Computed values

With r2SCAN, we obtain for Ir2MnCr [Pmm2] a net spin moment of 0.0 μ_B/atom.
With r2SCAN, we obtain for Ce2UNpN6 [P21/c] a net spin moment of 0.3 μ_B/atom.
With r2SCAN, we obtain for spinel Cr2HgSe4 a net spin moment of 0.9 μ_B/atom. Measurements on it find a net moment of 0.857 μB/atom (give or take 0.1, at 2 K, by magnetometry, on a single crystal).
Calculations on WNbO4 [Cmmm] with r2SCAN+U yield a net spin moment of 0.0 μ_B/atom.
Calculations on Rb2RuO4 [Pnma] with r2SCAN yield a net spin moment of 0.0 μ_B/atom.
With r2SCAN+U, we obtain for NpY2O6 [P42/mnm] a net spin moment of 0.0 μ_B/atom.
Calculations on CuVTi2N [P4/mmm] with r2SCAN yield a net spin moment of 0.0 μ_B/atom.
With r2SCAN, we obtain for RhIrPt14 [Amm2] a net spin moment of 0.3 μ_B/atom.
Calculations on Zn9Zr2Y [R-3m] with r2SCAN yield a net spin moment of 0.2 μ_B/atom.
Calculations on Mn2NbTi [Fm-3m] with r2SCAN yield a net spin moment of 0.2 μ_B/atom.
Calculations on Li5RuO6 [C2/m] with r2SCAN yield a net spin moment of 0.1 μ_B/atom.
With r2SCAN, we obtain for ZnPd2Hf3 [P4mm] a net spin moment of 0.1 μ_B/atom.
With r2SCAN+U, we obtain for CoLi2OF3 [P41] a net spin moment of 0.0 μ_B/atom.
With r2SCAN, we obtain for Ti3ZrMgS8 [R-3m] a net spin moment of 0.0 μ_B/atom.
With r2SCAN, we obtain for Ca2Sr5 [C2/m] a net spin moment of 0.2 μ_B/atom.
With r2SCAN+rVV10, we obtain for HfMnNa2Te4 [P2/m] a net spin moment of 0.0 μ_B/atom.
Calculations on NbTa2Ti8 [C2/m] with r2SCAN yield a net spin moment of 0.1 μ_B/atom.
With r2SCAN+U, we obtain for MnCoNiLi3O6 [C2] a net spin moment of 0.0 μ_B/atom.
With r2SCAN, we obtain for GaFe6Ge [P-6m2] a net spin moment of 1.9 μ_B/atom.
With r2SCAN, we obtain for PdCo2Rb2S4 [C2/m] a net spin moment of 0.0 μ_B/atom.
With r2SCAN+U, we obtain for Pb3Fe2P4O16 [P21/c] a net spin moment of 0.0 μ_B/atom.
Calculations on CeLa2Si2 [P4/mbm] with r2SCAN yield a net spin moment of 0.0 μ_B/atom.
Calculations on Pu2UK2Se6 [C2/m] with r2SCAN+rVV10 yield a net spin moment of 1.1 μ_B/atom.
With r2SCAN+rVV10, we obtain for ZnEuKTe3 [Cmcm] a net spin moment of 0.0 μ_B/atom.